compound & symmetry & functional & result & lab value \\
\hline
C18H16N2 & P-1 & r2SCAN+rVV10 & average volume per atom 8.7 Å³ per atom & - \\
tetragonal GaIn$_4$Mg$_4$ & I4/mmm & r2SCAN meta-GGA & heat of formation -0.08 eV per atom & - \\
Ni-diopside (NiCaSi$_2$O$_6$) & - & r2SCAN+U & average volume per atom 10.9 Å³ per atom & volume 10.88 Å³/atom (diffraction) \\
triclinic CaCm(PO$_4$)$_2$ & P$\bar{1}$ & r2SCAN meta-GGA & average volume per atom 11.8 Å³ per atom & - \\
rhombohedral Ni$_2$CoSr & R$\bar{3}$m & r2SCAN meta-GGA & B$_0$ 73 GPa & - \\
tetragonal Zn$_6$Au$_2$La & P4/mmm & r2SCAN meta-GGA & ⟨V$_{Bader}$⟩(La) 22.1 Å3; ⟨V$_{Bader}$⟩(Au) 24.7 Å3; ⟨V$_{Bader}$⟩(Zn) 14.9 Å3 & - \\
monoclinic Ga$_2$In$_2$Pt$_3$ & C2/m & r2SCAN meta-GGA & volume-normalised absorption cross-section of a small spherical particle in water over 400–700 nm 18 μm²/μm³; volume-normalised absorption cross-section of a small spherical particle in water over 700–1350 nm 5.7 μm²/μm³ & - \\
RbMnPuSe3 & P21/m & r2SCAN+rVV10 & Mn NQCC (absolute value) 19.3 MHz; highest Mn NQR frequency 5.36 MHz & - \\
rhombohedral USr$_3$Rb$_4$O$_8$ & R$\bar{3}$m & r2SCAN shifted to the HSE06 gap & computed onset energy in excess of the band gap E$_g$ 0.10 eV; direct optical absorption onset E$_{onset}$ at 10 μm⁻¹ 4.99 eV; 589 nm absorption coefficient due to k-conserving transitions 0.00 per μm; ideal PCE at 0.5 μm absorber thickness (direct transitions only) 5.2 % & - \\
monoclinic HgAs$_2$ & C2/m & r2SCAN+rVV10 & Hg 5d PDOS at E$_F$ (states/eV/Hg atom) 0.005; As 4s PDOS at E$_F$ (states/eV/As atom) 0.006; As 4p PDOS at E$_F$ (states/eV/As atom) 0.12 & - \\
La12InGa5 & Immm & r2SCAN meta-GGA & La 5d PDOS at E$_F$ (states/eV/La atom) 0.87; La 4f PDOS at E$_F$ (states/eV/La atom) 0.084; In 5s PDOS at E$_F$ (states/eV/In atom) 0.007; In 5p PDOS at E$_F$ (states/eV/In atom) 0.55; Ga 4s PDOS at E$_F$ (states/eV/Ga atom) 0.017; Ga 4p PDOS at E$_F$ (states/eV/Ga atom) 0.43 & - \\
Ca(OH)Cl & P3m1 & r2SCAN+rVV10 & computed electronic band gap 5.90 eV & - \\